We ran PBEsol on boron subarsenide (B$_6$As) and found that its unit-cell parameter a is 6.131 angstrom, its c-axis lattice parameter is 11.85 angstrom, its D$_{calc}$ is 3.610 g/cm³, its average distance from each atom to its closest neighbor is 1.782 angstrom, its shortest B–X distance (X in the first shell) is 1.726 angstrom and its longest B–X distance (X = first-shell neighbor) is 1.996 angstrom. Measurements on it find a = 6.135, c = 11.894 Å (rhombohedral, alpha-boron related, hexagonal setting, powder X-ray diffraction) and a density of 3.58 g/cm³ (rhombohedral).
We ran r2SCAN on Ba$_2$AgAu$_4$Sb$_3$ [P$\bar{4}$m2, tetragonal] (ε_[110] = +1.5%, uniaxial) and found that its unit-cell parameter a is 4.874 angstrom, its c-axis lattice parameter is 10.98 angstrom, its D$_{calc}$ is 9.776 g/cm³, its average distance from each atom to its closest neighbor is 2.932 angstrom, its shortest Ag–X distance (X in the first shell) is 2.789 angstrom and its longest Ag–X distance (X = first-shell neighbor) is 2.789 angstrom.
When lanthanum fluoride [Pmmn, orthorhombic] is calculated with PBEsol, the unit-cell parameter a is 4.028 angstrom, the lattice constant b is 5.077 angstrom, the c-axis lattice parameter is 5.063 angstrom, the D$_{calc}$ is 6.284 g/cm³ and the average distance from each atom to its closest neighbor is 2.443 angstrom. When LaF3 (hexagonal, P-3c1) is measured, the density is 5.94 g/cm³.
When C$_{24}$H$_{16}$S$_2$ [P2$_1$/c, monoclinic] (P = 1 GPa) is calculated with HSE06+D3, the unit-cell parameter a is 5.942 angstrom, the lattice constant b is 7.287 angstrom, the c-axis lattice parameter is 18.41 angstrom, the D$_{calc}$ is 1.577 g/cm³, the average distance from each atom to its closest neighbor is 1.201 angstrom and the shortest C–X distance (X in the first shell) is 1.082 angstrom. Experiment gives C24H16S2 (P21/c) a = 6.148, b = 7.535 Å (single crystal, 293 K, single-crystal X-ray diffraction, on the paper's own axes).